DFT results

Crystal, Space group, System, Method, Remark, Result, experimental value
Hg2ZnS3, #156, -, Stillinger-Weber (force field), -, bulk modulus B0 82 GPa, -
ordered CoPdSi0.5Ge0.5, #6, -, vdW-DF-cx, doubtful: it includes the strain energy of another functional's geometry, enthalpy of formation -0.4 eV atom⁻¹, -
Pt2NiAg2Cu7, #47, -, EAM (force field), -, volume 13 Å³/atom, -
WMoSe4, Pmmn, "-4.5% uniaxial strain along [001], other dimensions held", PBE+D3(BJ), -, theoretical Eg^dir 0.915 eV, "unstrained WMoSe4 (alloy, P63/mmc): smallest direct gap 1.6 eV (80 K, reflectance)"
VTaSi2, #25, -, GGA-PBEsol, -, density ρ 8.375 g/cm³; mean NN distance 2.559 Å; cell length a 3.058 Å; cell length b 3.944 Å; length of lattice vector c 4.736 Å; V-site bond length averaged over the 12 nearest neighbours 2.723 Å, -
rutile-type NiF2, -, -, LAK, -, magnetization M 0.0 μB per atom, -
Pt2CoCu9, #123, -, GGA-PBEsol, -, density ρ 11.75 g/cm³; mean NN distance 2.542 Å; cell length a 3.656 Å; length of lattice vector c 10.79 Å; Co-site bond length averaged over the 12 nearest neighbours 2.527 Å, -
HfC, #194, -, PET-MAD-S 1.6 (machine-learned potential), -, volume 15 Å³/atom, -